{"compound": "beta-LuBO₃", "method": "r2SCAN+U", "cell volume per atom [Å³/atom]": 11, "experiment": "volume = 11.31 Å³/atom (diffraction)"}
{"compound": "Mg2Ti2NbN5", "space_group": "I41/a", "system": "no spin", "method": "r2SCAN meta-GGA", "cell volume per atom [Å³/atom]": 10}
{"compound": "SrIBr", "space_group": "Pnma, #62", "method": "optB86b-vdW", "cell volume per atom [Å³/atom]": 33}
{"compound": "theta-Al₂O₃", "method": "DFT (PBE)", "cell volume per atom [Å³/atom]": 10, "experiment": "volume = 9.37 Å³/atom (diffraction)"}
{"compound": "AuVF7", "space_group": "P1", "method": "r2SCAN+U", "cell volume per atom [Å³/atom]": 15}
{"compound": "cinnabar-type HgSe", "method": "r2SCAN+D4", "cell volume per atom [Å³/atom]": 27, "experiment": "HgSe (F-43m): volume = 27.98 Å³/atom (diffraction)"}
{"compound": "RbMn₄O₈", "space_group": "C2/m, #12", "method": "r2SCAN meta-GGA", "cell volume per atom [Å³/atom]": 11}
{"compound": "Pb₂GaF₇", "space_group": "I-42d, #122", "method": "DFT (PBE)", "cell volume per atom [Å³/atom]": 16}
{"compound": "TcMnAs", "space_group": "P4/nmm", "method": "r2SCAN meta-GGA", "cell volume per atom [Å³/atom]": 16}
{"compound": "Th₉Ni₂As₉", "space_group": "I4/mmm, #139", "method": "r2SCAN meta-GGA", "cell volume per atom [Å³/atom]": 25}
{"compound": "PbTcO₃", "space_group": "Imma, #74", "method": "r2SCAN meta-GGA", "cell volume per atom [Å³/atom]": 13}
{"compound": "KCuTe₂", "space_group": "I-4m2, #119", "method": "r2SCAN+rVV10", "cell volume per atom [Å³/atom]": 28}
{"compound": "TlLuSn2S4", "space_group": "Cmmm", "method": "r2SCAN+rVV10", "cell volume per atom [Å³/atom]": 24}
{"compound": "LiZr₅Ga₃", "space_group": "P6₃/mcm, #193", "method": "r2SCAN meta-GGA", "cell volume per atom [Å³/atom]": 19}
{"compound": "Tl₃VS₄", "space_group": "P-43m, #215", "system": "no spin", "method": "r2SCAN meta-GGA", "cell volume per atom [Å³/atom]": 53, "experiment": "Tl3VS4 (I-43m): volume = 26.41 Å³/atom (diffraction)"}
{"compound": "ZnMn4S5", "space_group": "P3m1", "method": "r2SCAN+rVV10", "cell volume per atom [Å³/atom]": 21}
{"compound": "Li₂Ni₃RuO₈", "space_group": "R-3, #148", "method": "r2SCAN meta-GGA", "cell volume per atom [Å³/atom]": 10}
{"compound": "Sc₂Mn₃Ge", "space_group": "Ama2, #40", "method": "r2SCAN meta-GGA", "cell volume per atom [Å³/atom]": 17}
{"compound": "ReO3-type UO₃", "method": "r2SCAN+U", "cell volume per atom [Å³/atom]": 18, "experiment": "volume = 17.82 Å³/atom (diffraction)"}
{"compound": "Sr₄MnTe₅", "space_group": "R-3m, #166", "method": "r2SCAN meta-GGA", "cell volume per atom [Å³/atom]": 37}
{"compound": "Al2CrS4", "space_group": "I4/m", "method": "r2SCAN+rVV10", "cell volume per atom [Å³/atom]": 21}
{"compound": "K₂AgCrCl₆", "space_group": "P-3m1, #164", "method": "r2SCAN+U", "cell volume per atom [Å³/atom]": 28}
{"compound": "K₂PtP₂", "space_group": "Cmcm, #63", "method": "DFT (PBE)", "cell volume per atom [Å³/atom]": 28}
{"compound": "Rb4Pb2Hf3O7", "space_group": "P-1", "method": "r2SCAN+rVV10", "cell volume per atom [Å³/atom]": 25}
{"compound": "Cs2MgH4", "space_group": "I4/mmm", "method": "r2SCAN+rVV10", "cell volume per atom [Å³/atom]": 19, "experiment": "Cs2MgH4 (Pnma): volume = 23.59 Å³/atom (diffraction)"}
{"compound": "chalcopyrite GaAlP₂", "method": "DFT (PBE)", "cell volume per atom [Å³/atom]": 21}
{"compound": "LiTiAl₂", "space_group": "P4/mmm, #123", "method": "r2SCAN meta-GGA", "cell volume per atom [Å³/atom]": 15}
{"compound": "CsAlTe₂", "space_group": "C2, #5", "system": "no spin", "method": "DFT (PBE)", "cell volume per atom [Å³/atom]": 41}
{"compound": "TaSiO₄", "space_group": "I4₁/amd, #141", "method": "r2SCAN meta-GGA", "cell volume per atom [Å³/atom]": 11}
{"compound": "MgCoNiGa", "space_group": "P4/nmm", "method": "r2SCAN meta-GGA", "cell volume per atom [Å³/atom]": 12}
{"compound": "Bi2AlCrO6", "space_group": "R3", "method": "r2SCAN+U", "cell volume per atom [Å³/atom]": 12}
{"compound": "Yb₃Mg₃Ga₂Ge", "space_group": "P-62m, #189", "method": "r2SCAN meta-GGA", "cell volume per atom [Å³/atom]": 23}